Calculated properties

Formula, Space group, Case, Theory, Atomic volume [Å³ per atom], measured
zinc(II) oxide, -, -, PBEsol+D3, 11.7, "volume = 11.90 Å³/atom (298 K, diffraction)"
B2 BeNi, -, -, DFT (PBE), 8.9, -
rhombohedral cadmium carbodiimide, No. 166, -, PET-OMAD-S (machine-learned potential), 13.1, volume = 13.10 Å³/atom (diffraction)
beta-brass (CuZn), Pm-3m, -, revPBE, 13.4, volume = 12.77 Å³/atom (diffraction)
tetragonal AlAs2Sc, No. 115, -, DFT (r2SCAN), 25.6, -
tetragonal AsB2N, No. 115, at 3 GPa, PET-OMat-S (machine-learned potential), 9.6, -
rhombohedral CNNaO, No. 160, -, WC, 14.4, volume = 13.93 Å³/atom (diffraction)
cubic aluminium nitride, No. 216, -, TPSS, 10.6, AlN (P63mc): volume = 10.43 Å³/atom (diffraction)
trigonal CNbTa, No. 156, -, DFT (r2SCAN), 14.0, -
tetragonal titanium(IV) selenide, No. 141, -, DFT (PBEsol), 21.3, TiSe2 (P-3m1): volume = 21.80 Å³/atom (diffraction)
trigonal Al2BP3, No. 156, -, PBEsol+D3(BJ), 17.1, -
orthorhombic MoSi4W, No. 65, -, PET-MAD-S 1.6 (machine-learned potential), 13.3, -
trigonal lanthanum sesquiselenide, No. 164, -, PW91, 30.8, -
trigonal Al2MoN2V3, No. 156, -, DFT (r2SCAN), 11.8, -
sinoite (disilicon dinitride oxide), -, +3% uniaxial strain along [010], DFT (PBEsol), 12.2, unstrained Si2N2O (Cmc21): volume = 11.76 Å³/atom (diffraction)
zinc-blende boron nitride, -, -2% biaxial strain in the (001) plane, RPBE, 5.8, unstrained BN (F-43m): volume = 5.91 Å³/atom (diffraction)